{"compound": "Hf₃Se₂S₃Te", "system": "two-dimensional (2D) nanosheet", "method": "r²SCAN", "remark": "doubtful", "ionization energy [eV]": 6.0}
{"compound": "MoSeTe", "space_group": "P-3m1, #164", "system": "two-dimensional (2D) nanosheet, 4 ML", "method": "GGA-PBEsol", "ionization energy [eV]": 5.0}
{"compound": "beta-cristobalite silicon dioxide(110) surface", "space_group": "I-42d, #122", "system": "5.3-Å-thick slab", "method": "r²SCAN+D4", "ionization energy [eV]": 7.8, "experiment": "SiO2 (amorphous): ionisation energy 9.4 eV"}
{"compound": "zinc-blende indium(III) nitride(110) surface", "system": "5.3-Å-thick slab", "method": "GGA-PBEsol", "ionization energy [eV]": 5.2}
{"compound": "PtTe2", "space_group": "P-3m1", "system": "(10-10) surface, 3.5 Å film", "method": "LDA", "ionization energy [eV]": 4.9}
{"compound": "rubidium tetrahydroborate (RbBH₄)", "system": "(001) slab, with a thickness of about 10 Å, orientation given in the ordered crystal's own axes", "method": "r²SCAN", "ionization energy [eV]": 6.9}
{"compound": "wurtzite zinc telluride(10-10) surface", "space_group": "P6₃mc, #186", "system": "7.4-Å-thick slab", "method": "PBE+D4", "ionization energy [eV]": 5.1, "experiment": "ZnTe (phase not stated): ionisation energy 5.76 eV (photothreshold)"}
{"compound": "NaLiSe", "space_group": "F-43m", "system": "(110) surface, 18.4 Å film", "method": "SCAN", "remark": "doubtful: the cells may differ in a second way, such as a distortion that only some of them made, so their differences needn't come from the stated change", "ionization energy [eV]": 4.7}
{"compound": "Sn2PbGeSe4", "system": "sheet", "method": "HSEsol", "remark": "doubtful", "ionization energy [eV]": 4.7}
{"compound": "bismuth selenoiodide (BiSeI)", "space_group": "Pnma, #62", "system": "(010) face, 8.4-Å-thick slab", "method": "HSE", "ionization energy [eV]": 6.4, "experiment": "BiSeI (Pnma): ionisation energy 6.3 eV (approximate; BiOI contamination observed on sample surface)"}
{"compound": "zinc-blende ZnS(110) surface", "system": "9.5-Å-thick slab", "method": "GGA-PBEsol", "ionization energy [eV]": 6.0, "experiment": "ionisation energy 7.5 eV ((110) face, photoemission)"}
{"compound": "ordered AlP₀.₇₅As₀.₂₅(11-20) surface", "space_group": "R3m, #160", "system": "9.8-Å-thick slab", "method": "GGA-PBE", "ionization energy [eV]": 5.6}
{"compound": "Ga₂Al₃P₂As₃(010) surface", "space_group": "Cm, #8", "system": "4.0-Å-thick slab", "method": "SCAN", "ionization energy [eV]": 5.9}
{"compound": "chalcopyrite AgGaS2", "space_group": "I-42d", "system": "(110) surface, 4.0 Å film", "method": "GGA-PBE", "ionization energy [eV]": 6.3}
{"compound": "β-silicon nitride(0001) surface", "space_group": "P6₃/m, #176", "system": "5.9-Å-thick slab", "method": "RPBE", "ionization energy [eV]": 6.0}
{"compound": "ordered GaSe₀.₅S₀.₅", "space_group": "R3m, #160", "system": "two-dimensional (2D) nanosheet, 4 ML", "method": "LDA", "remark": "doubtful", "ionization energy [eV]": 5.9}
{"compound": "Bi2S3", "system": "sheet", "method": "rSCAN", "ionization energy [eV]": 6.1}
{"compound": "TiPtSe₂Te₂", "space_group": "Cm, #8", "system": "two-dimensional (2D) nanosheet, 1-layer-thick film", "method": "r²SCAN+D3(BJ)", "remark": "doubtful", "ionization energy [eV]": 4.9}
{"compound": "wurtzite GaP", "space_group": "P63mc", "system": "(11-20) surface, 7.7 Å film", "method": "RPBE+D3", "ionization energy [eV]": 5.5, "experiment": "GaP (F-43m): ionisation energy 6.01 eV"}
{"compound": "TiGeO₄(100) surface", "space_group": "Pmn2₁, #31", "system": "8.7-Å-thick slab", "method": "r²SCAN", "ionization energy [eV]": 6.8}
{"compound": "LiCuBr₂", "space_group": "P-4m2, #115", "system": "two-dimensional (2D) nanosheet, 1-layer-thick film", "method": "PBE+D3(BJ)", "ionization energy [eV]": 5.5}
{"compound": "BN", "space_group": "F-43m", "system": "(110) surface, 5.1 Å film", "method": "GGA-PBEsol", "ionization energy [eV]": 6.5}
{"compound": "rock-salt magnesia(110) surface", "system": "22.3-Å-thick slab", "method": "GGA-PBEsol", "ionization energy [eV]": 4.7, "experiment": "MgO (Fm-3m): ionisation energy 6.7 eV (MIES)"}
{"compound": "In3P2Sb", "space_group": "I-4m2", "system": "(100) surface, 6.5 Å film", "method": "LDA", "ionization energy [eV]": 4.9}